At the rVV10 level, lead oxide (PbO) (space group P4/nmm) shows a volume of 20.8 Å³ per atom. In the lab, it shows a volume of 19.84 Å³/atom (diffraction).